At the DFT (PBEsol) level, O substituting for N (next to 2 Ge and 1 Si) in Ge3Si3N8 [R3] (1 in 16) shows a lattice constant a of 9.478 Å, a lattice constant c of 5.756 Å, a mean distance from the doped site to its 3 nearest neighbours of 1.914 Å and a change in volume per atom of 1.529 %.
According to DFT (PBE), D019 WCo3 [P63/mmc] has a lattice constant a of 5.109 Å, a lattice constant c of 4.096 Å, a density of 12.94 g/cm³, a mean distance to the nearest neighbour of 2.500 Å and a shortest distance between two atoms of 2.484 Å. As measured, it has a = 5.13, c = 4.13 Å (Ni3Sn type (D0_19), X-ray diffraction).
According to DFT (PBEsol), LaNi2Si2 [I4/mmm] has a lattice constant a of 4.076 Å, a lattice constant c of 9.552 Å, a density of 6.539 g/cm³, a mean distance to the nearest neighbour of 2.487 Å and a shortest distance between two atoms of 2.324 Å. Measurements on LaNi2Si2 (I4/mmm) find a = 4.112, c = 9.712 Å (polycrystal, Guinier powder X-ray diffraction).
According to DFT (PBEsol), MoN [Amm2] (under -3% of biaxial strain in the (10-10) plane) has a lattice constant a of 2.741 Å, a lattice constant b of 2.759 Å and a lattice constant c of 5.034 Å.
At the r2SCAN meta-GGA level, a Si-for-Ga substitution (site 3 of 6) in Ga3N2P [P3m1, #156] (1 out of 18) shows a lattice constant a of 3.404 Å, a lattice constant c of 16.85 Å, a mean distance from the doped site to its nearest neighbour of 1.764 Å and a change in volume per atom of 0.069 %.
According to DFT (PBEsol), a Ga-for-Si substitution (next to 3 Ge, 6 Si and 5 Ti) in GeSi3Ti2 [C222, #21] (1 out of 12) has a lattice constant a of 8.297 Å, a lattice constant b of 8.586 Å, a lattice constant c of 4.835 Å, a mean distance from the doped site to its 14 nearest neighbours of 2.851 Å and a change in volume per atom of 1.007 %.
According to DFT (PBEsol), a B-for-Si substitution (site 2 of 3) in GeSi5 [I-4m2, #119] (1 out of 25) has a lattice constant a of 3.832 Å, a lattice constant c of 16.18 Å, a mean distance from the doped site to its 4 nearest neighbours of 2.056 Å and a change in volume per atom of -3.124 %.
At the rev-vdW-DF2 level, a Fe-for-Mo substitution (next to 6 Te) in Mo2SeTe3 [P3m1, #156] (-2.25% biaxial strain in the (0001) plane, 1/8 doping) shows a lattice constant a of 3.362 Å, a lattice constant c of 14.02 Å, a mean distance from the doped site to its 6 nearest neighbours of 2.640 Å and a change in volume per atom of -0.177 %.